trigonal SnZrScC (P$\bar{3}$m1, #164) by vdW-DF-cx => volume 17.9 Å³ per atom
cubic TlIrHfMg (F$\bar{4}$3m, #216) by r2SCAN (remark: doubtful) => static dielectric constant 35.9
hexagonal LiO, under uniaxial strain of -0.5% in the [11$\bar{2}$0] direction by r2SCAN => lattice constant a 3.106 Å, lattice constant c 7.583 Å, density 2.414 g/cm³, mean distance to the nearest neighbour 1.782 Å, shortest distance from O to its first shell of neighbours 1.538 Å, longest distance from O to its first shell of neighbours 1.538 Å; vs observed: unstrained LiO (hexagonal, P63/mmc): density 2.31 g/cm³ (298 K); unstrained LiO (P63/mmc): a = 3.183, c = 7.726 Å (diffraction)
rhombohedral Ga$_4$HgAs$_4$S (R3m, #160) by PET-OMAD-S (machine-learned potential) => formation energy -0.31 eV per atom
tetragonal AlB$_4$N$_5$ (I$\bar{4}$, #82) by BEEF-vdW => lowest optical phonon at the zone centre (negative if imaginary) 452.6 cm⁻¹
tetragonal MgPb$_4$S$_3$Se$_2$ (I4mm, #107) by PBEsol => electron effective mass 0.25 electron masses
orthorhombic SiC (Cmmm, #65), +4.5% [010]/[100] shear strain by HSE06+D3(BJ) => energy relative to the unstrained cell 1.343 meV/atom, shear stress 0.742 GPa
KSnFI2 (P21/m) by rVV10 => lattice constant a 8.308 Å, lattice constant b 4.555 Å, lattice constant c 9.047 Å, density 4.449 g/cm³, mean distance to the nearest neighbour 2.684 Å, β of the conventional cell 110.1 °